Task: estimate the r2SCAN result for stannite-type Cu$_{2}$GeHgS$_{4}$ (-0.5% biaxial strain in the (110) plane).
Answer: out-of-plane strain ε$_{⊥}$ for the (110) orientation 0.402 %

Q: What does r2SCAN give for Cd$_{2}$MgSTe$_{2}$ (Imm2)?
A: The E$_{form}$ is -0.84 eV/atom.

Q: What does r2SCAN give for WMoN (P4/nmm)?
A: The ρ is 13.62 g/cm^3, the mean nearest-neighbour distance is 2.148 Å, the lattice constant a is 3.032 Å, the unit-cell edge length c is 7.794 Å and the ⟨d⟩ from the W site to its 5 NNs is 2.184 Å.

Q: What does vdW-DF3-opt2 give for ordered Mg$_{0.5}$Hg$_{0.5}$Se$_{0.75}$Te$_{0.25}$ (R3m) (remark: without LO-TO splitting)?
A: The ω$_{max}$(Γ) is 300 cm^-1.

Task: estimate the r2SCAN+D3(BJ)-ATM result for the strontium titanium oxide SrTiO$_{3}$ (R$\bar{3}$).
Answer: ε(0) 16.2
Experiment gives SrTiO3 (Pm-3m) a static permittivity of 290 (dielectric spectroscopy up to GHz).

Q: What does LDA give for the hafnium tantalum carbide Hf$_{3}$TaC$_{4}$ (Pmmm)?
A: The E$_{form}$ is -0.97 eV/atom.

Task: estimate the LDA result for AgLiO$_{4}$ThTl$_{2}$ (Cm).
Answer: conduction-band effective mass 0.93 m₀

Task: estimate the r2SCAN result for MoPt$_{2}$Ni$_{2}$ intermetallic (C2/m).
Answer: lowest zone-center optical phonon frequency (negative if imaginary) 145.9 cm^-1

Task: estimate the LDA result for Ni$_{8}$Sn intermetallic (I4/mmm) (+3% biaxial strain in the (001) plane) (remark: doubtful).
Answer: strain energy per atom 12.92 meV per atom and mean in-plane stress σ$_{∥}$ (positive = tensile) 5.829 GPa

Q: What does HISS give for V8MoWAl2 (I4/mmm)?
A: The DOS near E$_{F}$ (about ±0.4 eV) is 0.588 states/eV per atom and the alloy formation enthalpy from the P4/mmm parent compounds V$_{4}$MoAl and V$_{4}$WAl is 1.623 meV per atom.

Task: estimate the PET-OMat-S (machine-learned potential) result for Hf$_{3}$Zn intermetallic (Pm$\bar{3}$m).
Answer: E$_{form}$ -0.07 eV/atom

Q: What does MACE-MPA-0 (machine-learned potential) give for ZrVNb2N4 (Pmm2)?
A: The lowest zone-center optical phonon frequency (negative if imaginary) is 119.5 cm^-1.

Q: What does optPBE-vdW give for the yttrium niobium oxide YNbO$_{4}$ (I4$_{1}$/amd)?
A: The cell volume per atom is 14.9 Å³/atom.
Experiment gives YNbO4 (C2/c) a volume of 12.36 Å³/atom (diffraction).

Task: estimate the PBEsol result for HfTiSn2 (P4/mmm) (on the lattice of HfTiAl2).
Answer: DOS near E$_{F}$ (about ±0.2 eV) 0.495 states/eV per atom, avg. Fermi velocity v$_{F}$ 5.239 10⁵ m/s, intraband plasma frequency ω$_{p}$ (isotropic average) 5.399 eV, free-carrier plasma energy in the ab plane 5.357 eV, Drude plasma frequency for light polarized along c 5.480 eV and direction-averaged ρλ 11.67 10⁻¹⁶ Ω m²

Task: estimate the HSE06 result for Zr$_{3}$PdCu$_{2}$Al$_{3}$ intermetallic (P$\bar{6}$2m).
Answer: elastic stiffness coefficient c$_{33}$ 194.2 GPa, elastic stiffness coefficient c$_{44}$ 101.8 GPa, Poisson's ratio (Voigt–Reuss–Hill average) 0.268, isotropic aggregate V$_{P}$ 6.024 km/s, speed of sound (shear waves, polycrystal) 3.392 km/s and θ$_{D}$ from elastic constants 437.6 K

Q: What does LDA give for the lead tin bromide Pb$_{2}$SnBr$_{6}$ (R$\bar{3}$m) (remark: without LO-TO splitting)?
A: The ω$_{max}$(Γ) is 161 cm^-1.